Calculated properties

rhombohedral LaGaO3 in R-3c, (11-20) surface, 11.2 Å film by RPBE (remark: doubtful: it includes the strain energy of another functional's geometry) -> surface energy σ 0.8 J/m^2
2H-WS2, phosphorus replacing sulfur, 1 in 16 by LDA (remark: doubtful: it includes the strain energy of another functional's geometry) -> substitution energy 2.0 eV
O2 Ti1(001) slab in No. 62, 4.5 Å film by LDA+U -> electron affinity χ 4.0 eV; vs lab value: O2 Ti1 (phase not stated): electron affinity 4.1 eV (from conduction band minimum versus vacuum)
S2 Sr1 in No. 140, neutral sulfur self-interstitial, 24-atom cell, S-rich by PET-MAD-S 1.6 (machine-learned potential) -> formation enthalpy 1.6 eV
O8 Si1 Sn2 Ti1 in No. 156 by r²SCAN -> V/N 24 A^3/atom
beta-Hg in I4/mmm, (100) surface, 13.3 Å film by GGA-PBEsol -> calculated band-gap energy 0.0 eV; vs lab value: bulk Hg (β, I4/mmm): band gap 0 eV (a metal, no gap)
Ga1 In1 N2(110) slab in No. 122, 6.8 Å film by GGA-PBEsol -> calculated minimum vertical band gap 1.117 eV; vs lab value: In0.5Ga0.5N (alloy, wurtzite, P63mc): band gap 1.75 eV (film, 295 K, optical absorption)
double perovskite MgLa2TiO6(010) slab, 8.4 Å film by GGA-PBEsol -> calculated minimum vertical band gap 3.131 eV